First-principles data

When monoclinic lead metaantimonate (PbSb2O6) [C2/m] is calculated with HSEsol, the cell volume per atom is 14.9 A^3/atom. In experiments on PbSb2O6 (P-31m), the volume is 14.54 Å³/atom (diffraction). When cubic CdCa2TeO6 [Fm-3m] is calculated with DFT-r2SCAN, the heat of formation is -2.02 eV atom⁻¹.